formula  symmetry  case  functional  result  experiment
scheelite-type hafnium silicate  -  -  hybrid DFT (HSE06)  calculated energy gap 6.7 eV  HfSiO4 (amorphous): band gap 6.0 eV
wolframite-type MgMoO4  P2/c  -  hybrid DFT (HSE06)  low-frequency dielectric constant 15  MgMoO4 (C2/m): static permittivity 7 (polycrystal, microwave measurement)
Tl₂Ca₂O₅  Cmc2₁, orthorhombic  -  DFT (r2SCAN)  pressure coefficient of the highest zone-center phonon frequency 4.80 cm⁻¹ per GPa; Grüneisen parameter γ of the highest Γ-point mode 0.89; dω/dP of the highest Raman-active mode 4.80 cm⁻¹ per GPa; γ_min for Γ-point modes with ω > 50 cm⁻¹ 0.22; bulk modulus under hydrostatic pressure 108 GPa; maximum phonon frequency ω_max at the Gamma point (no NAC) 579 1/cm  -
Ag₂CdSiTe₄  I4̄, tetragonal  temperature: 600, bands: hse06, carriers: holes, doping: 19  r²SCAN's bands fitted to HSE06's (with spin-orbit coupling)  bandgap of the input band structure (HSE06 with SOC) 1.22 eV  -